| Compound | Symmetry | Case | measured | Theory | Remark | Result |
|---|---|---|---|---|---|---|
| germanium tetrafluoride (GeF4) | No. 217 | - | - | rVV10 | - | calculated minimum vertical band gap 5.259 eV |
| MgCaO2 | No. 59 | - | - | r²SCAN | - | calculated electronic band gap 5.04 eV |
| TiNi2Al3 | No. 164 | - | - | r²SCAN | - | calculated electronic band gap 0.00 eV |
| Mn2GeS4 | I-42m | on the lattice of Mn2GeSe4 | - | r²SCAN | doubtful: it relaxed to a cell whose proportions differ from the given one's by over 8% | calculated minimum vertical band gap 2.510 eV |
| NbW2MoSi8 | No. 65 | - | - | PBEsol | - | lowest ω_opt(Γ) (< 0 if imaginary) 146.8 cm-1; λep 0.213; average distance an electron travels between collisions at 300 K 11.30 nm |
| Al3GaTe6 | No. 1 | - | - | SevenNet-0 (machine-learned potential) | - | GH 11.06 GPa; Young's modulus (Voigt–Reuss–Hill average) 28.27 GPa; largest normal-mode wavenumber at the simulation cell's Brillouin-zone center 313.4 cm-1; Al2Te3–Ga2Te3 mixing energy (Imm2 endmembers as reference) -3.501 meV per atom; ν_VRH 0.278; aggregate compressional wave velocity VP 2.790 km s⁻¹ |
| K2CaCdSb2 | No. 115 | - | - | r²SCAN+rVV10+SOC | - | volume per atom 34.0 Å3/atom |
| TaV2SiC4 | No. 156 | - | - | PBEsol | - | elastic constant C33 348.1 GPa; elastic constant C44 59.70 GPa; ν_VRH 0.334; aggregate compressional wave velocity VP 7.075 km s⁻¹; transverse wave speed cT in a polycrystalline solid 3.533 km s⁻¹; Debye temperature derived from elastic moduli 521.4 K |
| Ni3In2Bi | No. 187 | - | - | HSE06 | - | lowest ω_opt(Γ) (< 0 if imaginary) 83.82 cm-1 |
| ScInBiO2 | No. 107 | - | - | OFR2 | doubtful: the cell and its end members may not have kept one structure | Sc2BiO2–In2BiO2 mixing energy (I4/mmm endmembers as reference) 7.606 meV per atom |
| YFe2Ge2 | I4/mmm | - | band gap = 0 eV (a metal, no gap) | HSE06 | doubtful: it relaxed to a cell whose proportions differ from the given one's by over 8% | calculated electronic band gap 0.00 eV |
| KSrSCl | No. 160 | - | - | PBEsol | - | B0 27 GPa |
| CaPbN2 | I-42d | - | - | HSE06 | - | calculated electronic band gap 1.35 eV |
| Si3CGe2 | No. 119 | - | - | LDA | - | volume per atom 16.5 Å3/atom |
| TiMoCAs | No. 186 | - | - | r²SCAN | - | N(E) within ~0.2 eV of EF 0.462 states/eV per atom |
| Sc2AsSe | No. 59 | - | - | LDA | without LO-TO splitting | highest optical phonon frequency at Γ 282 cm-1 |
| Ba2SrS3 | P-3m1 | - | - | r²SCAN | - | hole effective mass mh* harmonically averaged over directions 0.610 m_e |
| Y2ZnIn | No. 123 | - | - | rVV10 | - | calculated electronic band gap 0.00 eV |
| B-type yttria | - | uniaxial [100] strain of +0.75% | unstrained Y2O3 (Ia-3): highest zone-centre phonon = 592 cm⁻¹ (powder, Raman) | r²SCAN | without LO-TO splitting | highest optical phonon frequency at Γ 609 cm-1 |
| Cd2Al2Se5 | No. 164 | - | - | LDA | - | B0 42 GPa |
| CuAl3N2S2 | P-4m2 | - | - | mTASK | doubtful | hole effective mass mh* harmonically averaged over directions 1.704 m_e |
| PbGe | P63mc | - | - | LDA | - | volume per atom 29.2 Å3/atom |
| ScZrRuPt | No. 216 | biaxial ε∥ = +1%, (001) plane | - | SOGGA | - | lowest ω_opt(Γ) (< 0 if imaginary) 116.2 cm-1 |
| CaCdGa3 | No. 119 | - | - | HSE12 | - | volume per atom 21.2 Å3/atom |
| Ni2Ge | P63/mmc | -1% biaxial strain in the (0001) plane | - | r²SCAN | - | volume per atom 11.4 Å3/atom |
| Rb3WO3F3 | No. 146 | - | - | PET-OMat-S (machine-learned potential) | - | volume per atom 20.1 Å3/atom |
| Mo2WB2 | No. 127 | - | - | r²SCAN | - | E_form -0.37 eV atom⁻¹ |
| Ir2Ag | No. 139 | - | - | r²SCAN | - | N(E) within ~0.2 eV of EF 0.765 states/eV per atom; average band velocity magnitude at EF 3.957 10⁵ m/s; Drude plasma energy ħω_p averaged over directions 5.161 eV; in-plane Drude plasma frequency 5.512 eV; c-axis Drude plasma frequency 4.377 eV; product of resistivity and electron mean free path, averaged over directions 10.05 10⁻¹⁶ Ω m² |
| Pt2Cu5Ni | No. 139 | ε_biax = +2% in the (100) plane, all other strains zero | - | HSE06 | - | strain energy Es 11.38 meV per atom; mean biaxial stress (tension positive) 6.849 GPa |
| Ti4MgC2P | No. 187 | - | - | BLYP | - | N(E) within ~0.2 eV of EF 0.793 states/eV per atom |
| Mg2Zn2STe3 | No. 25 | - | - | PBEsol | doubtful | static dielectric constant 9.8 |
| MgHfN2 | No. 166 | at 5 GPa | - | WC | - | calculated electronic band gap 1.04 eV |